Task: estimate the r2SCAN+rVV10 result for NbTiGe2 (Cmmm).
Answer: electronic density of states near the Fermi level (within about 0.2 eV) 0.463 states/eV per atom and mean Fermi velocity ⟨v_F⟩ 4.471 10⁵ m/s

Q: What does r2SCAN meta-GGA give for rock-salt zirconium nitride (+2% uniaxial strain parallel to [110])?
A: The electronic density of states near the Fermi level (within about 0.2 eV) is 0.314 states/eV per atom and the mean Fermi velocity ⟨v_F⟩ is 10.55 10⁵ m/s.

Task: estimate the SCAN result for CdTaSb2 (P3m1).
Answer: electronic density of states near the Fermi level (within about 0.2 eV) 0.866 states/eV per atom and mean Fermi velocity ⟨v_F⟩ 1.695 10⁵ m/s

Task: estimate the GGA-PBE result for α-tin (Fd-3m).
Answer: electronic density of states near the Fermi level (within about 0.2 eV) 0.077 states/eV per atom, VRH shear modulus G 21.02 GPa, VRH Young's modulus 52.95 GPa, elastic stiffness constant C11 56.35 GPa, elastic stiffness constant C12 26.81 GPa and elastic stiffness constant C44 26.64 GPa
When it is measured, the C11 is 69 GPa (inelastic neutron scattering), the C12 is 29.3 GPa (semiconducting form) and the C44 is 36.2 GPa (gray tin). When Sn (I41/amd) is measured, the Young's modulus is 53.94 GPa (polycrystal, 298 K). When Sn (β (tetragonal), I41/amd) is measured, the shear modulus is 20.6 GPa.

Task: estimate the DFT-LDA result for GeSiCSn (P3m1).
Answer: electronic density of states near the Fermi level (within about 0.2 eV) 0.065 states/eV per atom

Q: What does r2SCAN meta-GGA give for TaNbCo6 (P-6m2)?
A: The electronic density of states near the Fermi level (within about 0.2 eV) is 0.844 states/eV per atom.

Q: What does GGA-PBE give for L12 AuPd3 (Pm-3m)?
A: The electronic density of states near the Fermi level (within about 0.2 eV) is 1.273 states/eV per atom and the mean Fermi velocity ⟨v_F⟩ is 2.868 10⁵ m/s.

Task: estimate the vdW-DF-C09 result for rock-salt tin arsenide (Fm-3m).
Answer: electronic density of states near the Fermi level (within about 0.2 eV) 0.317 states/eV per atom and mean Fermi velocity ⟨v_F⟩ 14.92 10⁵ m/s

Q: What does r2SCAN meta-GGA give for Cd4Se3Te (P4/mmm)?
A: The electronic density of states near the Fermi level (within about 0.2 eV) is 0.139 states/eV per atom.

Q: What does GGA-PBE give for rutile VO2 (P42/mnm)?
A: The electronic density of states near the Fermi level (within about 0.2 eV) is 0.509 states/eV per atom, the degree of spin polarisation around E_F is 96.34 %, the VRH shear modulus G is 117.4 GPa, the VRH Young's modulus is 300.2 GPa, the elastic stiffness constant C11 is 301.7 GPa and the elastic stiffness constant C12 is 206.9 GPa.

Task: estimate the GGA-PBEsol result for half-Heusler TiFeSb.
Answer: electronic density of states near the Fermi level (within about 0.2 eV) 1.165 states/eV per atom, mean Fermi velocity ⟨v_F⟩ 1.872 10⁵ m/s, degree of spin polarisation around E_F -64.37 %, maximum atom-resolved spin moment 0.970 Bohr magnetons, isotropically averaged Drude plasma energy 2.802 eV and direction-averaged ρλ 13.13 10⁻¹⁶ Ω m²

Q: What does GGA-PBEsol give for FeCoB2 (P21/m)?
A: The electronic density of states near the Fermi level (within about 0.2 eV) is 0.664 states/eV per atom, the degree of spin polarisation around E_F is -67.71 % and the maximum atom-resolved spin moment is 0.998 Bohr magnetons.

Task: estimate the WC result for YAg (Pm-3m).
Answer: electronic density of states near the Fermi level (within about 0.2 eV) 0.650 states/eV per atom and mean Fermi velocity ⟨v_F⟩ 5.441 10⁵ m/s

Task: estimate the GGA-PBE result for K2TiMoO6 (P4/mmm) (at 10 GPa).
Answer: electronic density of states near the Fermi level (within about 0.2 eV) 0.091 states/eV per atom

Task: estimate the DFT-LDA result for an atomically thin sheet of MoReS3Se (uniaxial strain ε_xx = +0.75%, x ∥ shortest lattice vector).
Answer: electronic density of states near the Fermi level (within about 0.2 eV) 0.485 states/eV per atom

Task: estimate the GGA-PBEsol result for Li4In2SbAs (P4/mmm) (remark: doubtful).
Answer: electronic density of states near the Fermi level (within about 0.2 eV) 0.243 states/eV per atom

Q: What does r2SCAN meta-GGA give for SrPtSb (P-6m2) (in the BaPtSb lattice) (remark: doubtful: the k-mesh, or the interpolation on it, may be too coarse)?
A: The electronic density of states near the Fermi level (within about 0.2 eV) is 0.513 states/eV per atom and the mean Fermi velocity ⟨v_F⟩ is 5.817 10⁵ m/s.

Task: estimate the DFT-LDA result for TaNb3 (Fm-3m) ((001) biaxial strain, ε_∥ = +2%, ε_⊥ = 0).
Answer: electronic density of states near the Fermi level (within about 0.2 eV) 1.520 states/eV per atom and mean Fermi velocity ⟨v_F⟩ 5.148 10⁵ m/s

Q: What does GGA-PBE give for an atomically thin sheet of HfVS4 (in-plane ε_xx = ε_yy = +1%)?
A: The electronic density of states near the Fermi level (within about 0.2 eV) is 0.484 states/eV per atom, the degree of spin polarisation around E_F is 96.60 %, the maximum atom-resolved spin moment is 1.072 Bohr magnetons, the energy relative to the unstrained structure is 1.657 meV atom⁻¹ and the avg. in-plane σ_2D (tension > 0) is 0.862 N/m.

Q: What does TPSS give for Sn2GeSi (R3m)?
A: The electronic density of states near the Fermi level (within about 0.2 eV) is 0.176 states/eV per atom and the mean Fermi velocity ⟨v_F⟩ is 4.744 10⁵ m/s.

Q: What does r2SCAN meta-GGA give for Hf4C3N (R-3m) (+1% isotropic strain within the (0001) plane)?
A: The electronic density of states near the Fermi level (within about 0.2 eV) is 0.137 states/eV per atom.

Task: estimate the r2SCAN meta-GGA result for cubic lutetium dihydride ((001) biaxial strain, ε_∥ = -3%, ε_⊥ = 0).
Answer: electronic density of states near the Fermi level (within about 0.2 eV) 0.175 states/eV per atom, mean Fermi velocity ⟨v_F⟩ 7.812 10⁵ m/s, energy relative to the unstrained structure 15.56 meV atom⁻¹ and mean in-plane stress (negative in compression) -7.356 GPa

Task: estimate the GGA-PBEsol result for Mn3IrN (Pm-3m) (remark: doubtful).
Answer: electronic density of states near the Fermi level (within about 0.2 eV) 1.280 states/eV per atom

Q: What does GGA-PBE give for TiMo (R-3m)?
A: The electronic density of states near the Fermi level (within about 0.2 eV) is 1.266 states/eV per atom and the mean Fermi velocity ⟨v_F⟩ is 4.100 10⁵ m/s.

Task: estimate the GGA-PBE result for Ag2AlSn (P-6m2) (remark: doubtful).
Answer: electronic density of states near the Fermi level (within about 0.2 eV) 0.298 states/eV per atom

Q: What does DFT-LDA give for Ba2CuTeO6 (I4/mmm)?
A: The electronic density of states near the Fermi level (within about 0.2 eV) is 0.234 states/eV per atom, the degree of spin polarisation around E_F is -21.54 % and the maximum atom-resolved spin moment is 0.449 Bohr magnetons.

Q: What does GGA-PBEsol give for Ag2NiSn (Pm)?
A: The electronic density of states near the Fermi level (within about 0.2 eV) is 0.409 states/eV per atom.

Q: What does DFT-LDA give for VCd2Ge (P4/mmm)?
A: The electronic density of states near the Fermi level (within about 0.2 eV) is 1.070 states/eV per atom, the mean Fermi velocity ⟨v_F⟩ is 2.887 10⁵ m/s, the degree of spin polarisation around E_F is 45.24 % and the maximum atom-resolved spin moment is 1.268 Bohr magnetons.

Q: What does WC+SOC give for ThTc2Si2 (I4/mmm) (+1.6% biaxial strain in the (001) plane)?
A: The electronic density of states near the Fermi level (within about 0.2 eV) is 0.763 states/eV per atom.

Task: estimate the revPBE+D3(BJ) result for SnC3 (Pmm2).
Answer: electronic density of states near the Fermi level (within about 0.2 eV) 0.133 states/eV per atom

Task: estimate the GGA-PBE result for an atomically thin sheet of WRe2S6.
Answer: electronic density of states near the Fermi level (within about 0.2 eV) 0.828 states/eV per atom

Task: estimate the GGA-PBEsol result for BaPd2Sb2 (P4/mmm) (+1% isotropic strain within the (001) plane).
Answer: electronic density of states near the Fermi level (within about 0.2 eV) 0.367 states/eV per atom, energy relative to the unstrained structure 1.744 meV atom⁻¹ and mean in-plane stress (negative in compression) 1.226 GPa